LiBa2GaS4 (P21/m): theory against experiment

Band gap. Calculations give 3.06 eV with HSE06, 2.47 eV with r2SCAN+rVV10 and 3.54 eV with TASK. Measurements give 3.54 eV (diffuse reflectance).